Simulation summary

Calculations on LiN3 in R-3m with BLYP+D3(BJ) yield a mean electron effective mass of 1.68 m_e.
With DFT-PBEsol, we obtain for Al2As2Ba in R-3m a volume of 25.9 Å³/atom.
Calculations on Ag2AlCu5 in I4/mmm with DFT-PBEsol yield a bulk modulus of 145 GPa.
Calculations on Ni3Pd in Pm-3m (fixed Ni3Fe cell) with DFT-r2SCAN yield a net magnetic moment of 0.65 μB/atom. In experiments on unstrained Ni0.75Pd0.25 (alloy, Fm-3m), the saturation moment per atom is 0.59 μB.
With DFT-PBEsol, we obtain for ordered Ti0.25Hf0.25Zr0.5 in Cmmm a volume of 20.7 Å³/atom.
Calculations on CdZn4SeTe4 in Imm2 with DFT-HSE06 yield a calculated smallest direct gap of 1.959 eV.
With PET-MAD-S 1.6 (machine-learned potential), we obtain for AlGaN3Y in P6_3mc an elastic constant C44 of 5.84 GPa and a Poisson's ratio (Hill average) of 0.412.
Calculations on Ag3F2S in C2/m with DFT (LDA) yield a density of states within about 0.4 eV of the Fermi level of 0.263 states/eV per atom.